First-principles data

formula & symmetry & system & theory & remark & theoretical band gap [eV] & measured \\
\hline
Pd$_{4}$CuIn & F$\bar{4}$3m & in the unit cell of Ni$_{4}$CuIn & LDA (VWN) & - & 0.00 & - \\
YIn$_{2}$Ga$_{2}$N$_{5}$ & Immm & in the unit cell of ScIn$_{2}$Ga$_{2}$N$_{5}$ & HSE06 hybrid DFT & - & 2.10 & - \\
MgCuAgI4 & Aem2 & - & GFN1-xTB (tight binding) & - & 2.55 & - \\
Cu$_{2}$CdGeS$_{2}$Te$_{2}$ & P1 & - & HSE06 hybrid DFT & - & 0.61 & - \\
GdVO4 & I41/amd & +1.5% uniaxial strain along [110] & HSE06 hybrid DFT & - & 4.44 & - \\
Fe$_{5}$Al$_{4}$Si & P4/mmm & - & HSE06 hybrid DFT & - & 0.00 & - \\
YGa & Cmcm & uniaxial strain ∥ [100]: +1% & DFT-LDA & - & 0.00 & - \\
NbTi$_2$SiGe$_5$ & C2 & at 2 gigapascals & HSE06 hybrid DFT & - & 0.00 & - \\
O & P4$_{1}$2$_{1}$2 & - & rVV10 & doubtful & 0.93 & - \\
Zn$_{3}$Hg$_{2}$STe$_{4}$ & R3m & - & HISS & - & 0.92 & - \\
CuFeO$_{2}$ & P6$_{3}$/mmc & ↑↓↑↓ spin order & r2SCAN meta-GGA & doubtful: it relaxed to a cell whose proportions differ from the given one's by over 8% & 0.54 & CuFeO2 (delafossite, R-3m): band gap = 1.5 eV (indirect, approximate) \\
MnGa4 & Im-3m & - & GGA-PBEsol & not the ground state & 0.00 & band gap = 0 eV (a metal, no gap) \\
C10H8As3O6Nb & C2 & - & HSE06+D3 & - & 2.78 & - \\
Zn$_{2}$PtSn & Cmc2$_{1}$ & - & GGA-PBEsol & - & 0.00 & - \\
KClF$_{6}$ & R$\bar{3}$m & - & HSE06 hybrid DFT & - & 4.46 & - \\
tetragonal BaTiO$_{3}$ & - & shear strain of +5.4% between the [100] and [001] directions & WC & - & 1.93 & unstrained BaTiO3 (tetragonal, P4mm): band gap = 3.26 eV (298 K) \\
Hg1 Na2 S1 Se3 Sn1 & Cm & - & PBEsol0 & - & 1.87 & - \\
Ba$_{3}$Ge$_{4}$ & Cmmm & - & HSE06 hybrid DFT & - & 0.29 & - \\
CdBe$_{4}$S$_{2}$Se$_{3}$ & Imm2 & - & HSE06 hybrid DFT & - & 3.15 & - \\
Pt$_{3}$Se$_{4}$Te$_{2}$ & Cm & - & DFT-LDA & - & 0.00 & - \\
Ga$_{5}$AlN$_{2}$As$_{4}$ & Cm & +3% axial strain along [001] at fixed cross-section & HSE06 hybrid DFT & - & 0.00 & - \\
UPdBi$_{2}$ & P4/nmm & - & mBEEF & - & 0.00 & - \\
Pb$_{4}$SnS$_{3}$Se$_{2}$ & I4/mmm & uniaxial strain ∥ [110]: -1% & HSE06 hybrid DFT & - & 0.45 & - \\
C$_{4}$H$_{20}$B$_{4}$Cl$_{2}$N$_{2}$O$_{6}$ & P$\bar{1}$ & at a pressure of 1 GPa & r2SCAN+D4 & - & 4.29 & - \\